[PET-OMat-S (machine-learned potential)] ThGeSe in I4/mmm, no. 139, -1.2% [100] uniaxial strain: volume = 24 Å³ per atom
[PBE] TiCo2Al in P4/mmm, no. 123, +1% isotropic strain within the (001) plane: volume = 13 Å³ per atom
[PBEsol] ZrSnGeSi3N8 in R3m, no. 160, -1.2% [0001] uniaxial strain: volume = 10 Å³ per atom
[PBEsol] Ti3VC2N2 in R3m, no. 160, -4.5% isotropic strain within the (0001) plane: volume = 9 Å³ per atom
[MACE-MPA-0 (machine-learned potential)] ZnHg3S3Te in Pmm2: volume = 23 Å³ per atom
[PBEsol] Sc4AlN5 in R-3m, no. 166: volume = 11 Å³ per atom
[GFN1-xTB (tight binding)] Ti8C5 in R-3m, no. 166, -0.75% [0001] uniaxial strain: volume = 12 Å³ per atom
[PET-OMat-S (machine-learned potential)] CoNi3Ge2Si2 in Pm, no. 6: volume = 13 Å³ per atom
[CHGNet 0.3.0 (machine-learned potential)] chalcopyrite AgGaSe2 in I-42d, no. 122: volume = 26 Å³ per atom [expt.: volume = 24.42 Å³/atom (diffraction)]
[LDA] Ga4TeSeS2 in P3m1, no. 156: volume = 23 Å³ per atom
[PBE+D3(BJ)] Mo3WSe8 in Imm2, +1.2% biaxial strain in the (010) plane: volume = 20 Å³ per atom
[PBEsol+D3(BJ)] SrSnO2 in P4mm, no. 99 (remark: doubtful: it relaxed to a cell whose proportions differ from the given one's by over 8%): volume = 16 Å³ per atom